First-principles data

VO2(R), neutral Li at an interstitial site, 24-atom simulation cell by hybrid DFT (HSE06) → total spin magnetic moment of the cell 9 μ_B, largest on-site spin moment 0.963 μ_B
orthorhombic SnSi5 [Imm2], (0 1 0)-oriented surface, slab thickness 11.9 Å, H-passivated by HSE06@PBE → CBM depth below vacuum 3.37 eV
antifluorite K2S, (1 1 1)-oriented surface, film 12.9 angstroms in thickness by DFT (LDA) → surface energy per unit area 0.29 J m⁻²
trigonal Cr2CN [P-3m1], (0001)-oriented surface, film 8.1 angstroms in thickness by DFT (PBEsol) (remark: doubtful) → E_vac − EF 4.22 eV
alpha-WO3 [P4/ncc] by DFT (PBEsol) → atomic volume 13.6 A^3/atom; vs measured: volume = 13.74 Å³/atom (diffraction)
orthorhombic TaTiCo6Al4 [Pmm2] by DFT (PBE) → atomic volume 12.5 A^3/atom
trigonal InAl5P6 [P3m1], neutral P vacancy (site 5 of 6), 48-atom simulation cell by hybrid DFT (HSE06) → calculated width of the largest electronic gap close to EF 0.516 eV, calculated HOMO-LUMO gap 0.000 eV
orthorhombic CoAgCu3 [Imm2], (0 1 0)-oriented surface, film 3.6 angstroms in thickness by DFT (PBEsol) → E_vac − EF 4.70 eV
monoclinic SrZrNi4P4 [C2/m], neutral Ni on the P site (site 1 of 2), 30-atom simulation cell by DFT (PBE) → average DOS within approximately ±0.4 eV of the Fermi level 0.474 states/eV per atom
orthorhombic NbTi3Si4 [Pmmm] by DFT (PBE) → atomic volume 15.0 A^3/atom
monoclinic Zn2HfSnO6 [P21/c], (0 1 0)-oriented surface, film 5.4 angstroms in thickness by DFT (PBEsol) → CBM depth below vacuum 4.67 eV
orthorhombic ZrNiSi2 [Pmn21], (1 0 0)-oriented surface, film 3.9 angstroms in thickness by DFT (PBE) → surface energy per unit area 1.46 J m⁻²
monoclinic SrHfZnCd3Sb4 [Pm] by LAK (remark: doubtful: it includes the strain energy of another functional's geometry) → ΔH_mix relative to SrHfZn4Sb4 (P2/m) and SrHfCd4Sb4 (P2/m) -4.717 meV per atom
trigonal ordered In0.5Ga0.5As [P3m1], neutral As on the In site (site 2 of 2), 32-site supercell, all Δμ = 0 relative to the elemental phases by PET-OMat-S+D3(BJ) (machine-learned potential) → formation energy E_f 1.37 eV
orthorhombic Sb2Se3 [Pnma] by SevenNet-0+D3(BJ) (machine-learned potential) → heat of formation -0.30 eV per atom; vs measured: formation enthalpy = -127.6 kJ/mol (orthorhombic, 298 K)
rhombohedral ordered PbS0.8Se0.2 [R-3m] by DFT (PBEsol) → a-axis length 4.201 Å, lattice constant c 51.45 Å, ρ_calc 7.875 g/cm3, mean NN distance 2.962 Å, shortest interatomic distance d_min 2.953 Å
monoclinic Si6GeCSn4 [C2] by vdW-DF-cx → calculated E_gap 0.00 eV
TiAu4 [I4/m] by DFT (PBEsol) → a-axis length 6.465 Å, lattice constant c 3.943 Å, ρ_calc 16.84 g/cm3, mean NN distance 2.787 Å, shortest interatomic distance d_min 2.778 Å; vs measured: a = 6.485 Å (NiMo4 type)
orthorhombic Sc4AlInN6 [Pmmn], (0 1 0)-oriented surface, film 4.7 angstroms in thickness by optB88-vdW (remark: doubtful: it includes the strain energy of another functional's geometry) → surface energy per unit area 3.11 J m⁻²
SnBiSbSe4 [R3m], sheet, 1 layer by hybrid DFT (HSE06) (remark: doubtful) → CBM depth below vacuum 4.93 eV
monoclinic Sn2PtS3Se3 [Cm], neutral Se vacancy (site 1 of 3), 36-atom simulation cell by PBE0 → calculated width of the largest electronic gap close to EF 1.970 eV, calculated HOMO-LUMO gap 1.970 eV
cubic ordered Mg0.75Zn0.25O [Pm-3m] by DFT (LDA) → ΔH_mix relative to MgO (Fm-3m) and ZnO (Fm-3m) -8.983 meV per atom
monoclinic ZnCr2O2Se2 [Cm], neutral Se vacancy (site 1 of 3), 28-atom simulation cell by WC → total spin magnetic moment of the cell 26 μ_B, largest on-site spin moment 3.772 μ_B
orthorhombic Si5CGe4 [Imm2] by DFT (PBEsol) → a-axis length 3.732 Å, unit-cell parameter b 18.83 Å, lattice constant c 5.266 Å, ρ_calc 3.975 g/cm3, mean NN distance 2.201 Å, shortest interatomic distance d_min 1.910 Å
SiGe [Cm], neutral Ge vacancy (site 1 of 6), 36-atom cell, Ge-rich by optB86b-vdW (remark: doubtful: it includes the strain energy of another functional's geometry) → formation energy E_f 2.76 eV
trigonal SnO2 [P3221], (0001)-oriented surface, film 8.3 angstroms in thickness by hybrid DFT (HSE06) → CBM depth below vacuum 5.15 eV; vs measured: SnO2 (P42/mnm): electron affinity = 4.5 eV
Y3Sc2InN6, (010) film, about 7 Å thick ({110} on the underlying tetragonal axes), with Ga for the outermost Y by DFT (PBE) → E_vac − EF 4.76 eV
trigonal Hf2ZrC3 [P-3m1] by r2SCAN+SOC → average DOS within approximately ±0.4 eV of the Fermi level 0.122 states/eV per atom
tetragonal MgMnGe [P4/nmm], (1 0 0)-oriented surface, film 9.7 angstroms in thickness by SevenNet-l3i5 (machine-learned potential) → surface energy per unit area 1.02 J m⁻²
trigonal GaAl5P3As3 [P3m1], neutral P on the Ga site, 48-site supercell, all Δμ = 0 relative to the elemental phases by TPSS (remark: doubtful: it includes the strain energy of another functional's geometry) → formation energy E_f 2.63 eV
hexagonal MnNbC2 [P63/mmc], (10-10)-oriented surface, film 7.3 angstroms in thickness by DFT (PBEsol) (remark: doubtful) → mean NN distance 2.010 Å, film thickness t from the outermost nuclear positions 6.022 Å, shortest interatomic distance d_min 1.950 Å
hexagonal ordered W0.8Mo0.2N [P-6m2], neutral N vacancy (site 2 of 3), 40-atom simulation cell by DFT (PBEsol) → average DOS within approximately ±0.4 eV of the Fermi level 0.463 states/eV per atom